First-principles data

iron silicide Fe5Si (space group P-3m1) | DFT-PBEsol | formation enthalpy: -0.25 eV/atom
potassium aurate (space group Cmcm) | DFT-HSE06 | V/N: 19.7 Å^3/atom; vs expt.: KAuO2 (Pmmm): volume 15.75 Å³/atom (diffraction)
intermetallic Ca3Cu4 (space group R-3), C_i^{×}, supercell of 28 atoms | DFT-PBEsol | maximum host-atom displacement: 0.937 Å
intermetallic MnRh4CuGa2 (space group P4/mmm), Ga_Mn^{×}, supercell of 32 atoms | DFT-PBEsol (remark: not the ground state) | density of states within about 0.4 eV of the Fermi energy: 0.652 states/eV per atom | spin polarization P close to the Fermi level: 24.42 % | total spin magnetic moment of the cell: 11.18 Bohr magnetons | maximum site-projected spin moment: 3.418 Bohr magnetons
hafnium gallium nitride Hf3GaN (space group Cmcm), H_i^{×}, 30-atom cell, chemical potentials of the pure elements | PET-MAD-S 1.6 (machine-learned potential) | defect formation energy: -0.40 eV
Bi3Sb3Se2Te7 (space group P3m1), As_Te (site 3 of 7), 1 of 21 replaced | rVV10 | calculated max. energy gap near E_F: 0.214 eV | calculated E_gap (HOMO-LUMO): 0.000 eV
intermetallic ZrTi2In5 (space group I4/mmm) | DFT (LDA) | density of states within about 0.4 eV of the Fermi energy: 0.605 states/eV per atom
LiVF6 (space group C2/m), neutral F vacancy (site 1 of 2), 32-atom cell, from the pure elements | DFT-PBEsol | defect formation energy: 3.01 eV